First-principles data

Experimentally, CsPbBr3 (Pnma) has a hole mass of 0.24 m_e (single crystal, angle-resolved photoelectron spectroscopy).
Task: estimate the DFT (PBEsol) result for alpha-cesium lead bromide.
Answer: hole mass (harmonic mean over directions) 0.134 m_e

Q: What does LAK give for As4MgMo2Zn [P-3m1, #164]?
A: The density of states within about 0.2 eV of the Fermi level is 0.213 states/eV per atom.

Q: What does DFT (PBEsol) give for LaSSe2Yb [Cmc21, #36] (uniaxial strain ∥ [010]: +2.25%)?
A: The volume is 25 Å³ per atom.

Task: estimate the DFT (PBEsol) result for CsF3Ge [R3c, #161].
Answer: energy of formation -2.5 eV per atom

Task: estimate the PET-OMat-S (machine-learned potential) result for CrCoFe6 [I4/mmm].
Answer: shear modulus (Hill average) 81.11 GPa, Young's modulus (Hill average) 204.3 GPa, Poisson's ratio (Hill average) 0.260, longitudinal speed of sound in a polycrystal 5.566 km/s, transverse speed of sound in a polycrystal 3.172 km/s and elastic Debye temperature 465.2 K

Q: What does MACE-MPA-0 (machine-learned potential) give for BrLi6O5P [F-43m, #216]?
A: The energy of formation is -2.3 eV per atom.

Q: What does LAK give for K6OSe2 [P-3m1, #164]?
A: The calculated band gap is 2.1 eV.

Q: What does MS-PBEl give for FeIn5Ru4 [P4/mmm, #123] (under 5 GPa pressure)?
A: The density of states within about 0.2 eV of the Fermi level is 0.732 states/eV per atom, the spin polarisation near the Fermi level is -14.07 % and the largest spin moment on one atom is 2.417 μB.

Experiment gives unstrained AgGaS2 (I-42d) a band gap of 2.6 eV.
Q: What does HSE06 hybrid DFT give for silver gallium sulfide (AgGaS2) [R-3m, #166] (shear strain of +1.5% between the [11-20] and [1-100] directions)?
A: The calculated smallest direct gap is 2.287 eV, the energy relative to the unstrained cell is 0.472 meV/atom and the shear stress is 0.490 GPa.

Task: estimate the CHGNet 0.3.0 (machine-learned potential) result for BaHfO8Sb2 [P-3m1, #164].
Answer: shear modulus (Hill average) 6.62 GPa, Young's modulus (Hill average) 19.01 GPa, elastic constant C11 68.90 GPa, elastic constant C12 57.21 GPa, elastic constant C13 29.01 GPa and elastic constant C33 73.55 GPa

Task: estimate the HSE06 hybrid DFT result for Mg2CdZnTe4 [I-42m] (+2% biaxial strain in the (001) plane).
Answer: volume 33 Å³ per atom

Q: What does AM05 give for CuHf4Mn [P4/mmm, #123] (uniaxial strain ∥ [100]: +1%)?
A: The calculated band gap is 0.0 eV.

Q: What does r2SCAN meta-GGA give for AsGa2In3Sb4 [Imm2, #44]?
A: The reflectance at 589 nm is 41.06 %, the refractive index at 589 nm is 4.008, the extinction coefficient at 589 nm is 1.457, the refractive index at 193 nm is 0.869 and the extinction coefficient at 193 nm is 2.241.

Q: What does MEAM (force field) give for PtNi7 [P-6m2] (+1.2% biaxial strain in the (0001) plane)?
A: The energy relative to the unstrained cell is 4.000 meV/atom and the mean in-plane stress, positive in tension is 4.487 GPa.

Q: What does r2SCAN meta-GGA give for GeHf2 [I4/mcm, #140] (under uniaxial strain of +3% in the [110] direction, other dimensions fixed) (remark: doubtful)?
A: The energy relative to the unstrained cell is 13.25 meV/atom.

Task: estimate the r2SCAN meta-GGA result for AuCu7Pt [Imm2, #44] ((100) biaxial strain, ε = +1.6%).
Answer: lattice constant a 2.680 Å, lattice constant b 8.028 Å, lattice constant c 10.81 Å, density 11.95 g/cm³, mean distance to the nearest neighbour 2.553 Å and shortest distance from Au to its first shell of neighbours 2.663 Å